Simulation summary

Compound  Space group  Case  Theory  Remark  Result  experimental value
K₃TlBr₄  Pm-3m  -  TASK  -  directional harmonic mean hole mass ⟨1/mh*⟩⁻¹ 0.477 m_e  -
AgIn₃Sb₂Te₂  P-4m2  -  optB88-vdW  -  elastic stiffness c44 17.13 GPa; isotropic Poisson ratio (VRH) 0.334; longitudinal wave velocity of the polycrystalline aggregate 3.159 km/s; transverse elastic wave velocity in the polycrystal 1.579 km/s; Debye temperature derived from elastic moduli 159.1 K  -
TiW  Pmm2  -  rev-vdW-DF2  doubtful: the average over energy may be far from the value at the Fermi level itself, and can even change the other way  near-Fermi-level density of states (DOS, window half-width ≈ 0.2 eV) 0.878 states/eV per atom  -
NaMgAgF₆  P312  -  r2SCAN  doubtful: the cells may be in different spin or electronic states, so their differences needn't come from the stated change; without LO-TO splitting  highest Γ-point phonon frequency 448 1/cm  -
In₂Ga₂AsP₂Sb  P2  at 1 GPa  PBEsol  -  lowest zone-centre optic mode frequency (negative when imaginary) 49.65 1/cm  -
rocksalt hafnium carbide  Fm-3m  +1.5% strain along the [110] axis, no transverse cell relaxation  PBEsol  -  near-Fermi-level density of states (DOS, window half-width ≈ 0.2 eV) 0.145 states/eV per atom; direction-averaged Drude plasma frequency 3.545 eV; ρ × λ (directional average) 26.90 10⁻¹⁶ Ω m²; strain energy 4.082 meV per atom; tension-positive uniaxial stress 7.122 GPa  -
KNaTl₂Si₂  P4mm  -  PBEsol  -  elastic stiffness c44 7.77 GPa; isotropic Poisson ratio (VRH) 0.356; longitudinal wave velocity of the polycrystalline aggregate 2.714 km/s; transverse elastic wave velocity in the polycrystal 1.283 km/s; Debye temperature derived from elastic moduli 142.4 K  -
FrCsAt₂  P4/mmm  -  PET-MAD-S 1.6 (machine-learned potential)  -  K0 7 GPa  -
RbTl2NbSe4  I-42m  -  r²SCAN+rVV10  -  directional harmonic mean hole mass ⟨1/mh*⟩⁻¹ 0.538 m_e  -
alpha-tin monosulfide  -  -  HSEsol  -  calculated VBM–CBM gap 1.31 eV  band gap = 1.16 eV (orthorhombic (GeS-type, Pnma), single crystal, 20 K, x-polarised optical absorption)
BaSr₂As₂  P-3m1  -  WC  -  cell volume per atom 35.3 Å³/atom  -
Cd₄S₃Te  Pm  -  PBEsol  -  cell volume per atom 26.8 Å³/atom  -
Mo₃WO₁₂  P1  -  PBEsol  -  ⟨ε∞⟩ 6.039; orientationally averaged refractive index in the long-wavelength limit 2.457  -
Zr6WPt  I4/mmm  -  r²SCAN+D3(BJ)+SOC  -  cell volume per atom 20.3 Å³/atom  -
TaW3  Cmcm  -  r2SCAN  -  near-Fermi-level density of states (DOS, window half-width ≈ 0.2 eV) 0.337 states/eV per atom  -
Mg₃Te₂S  Cm  -  PET-OMAD-S+D3(BJ) (machine-learned potential)  -  formation enthalpy -0.91 eV atom⁻¹  -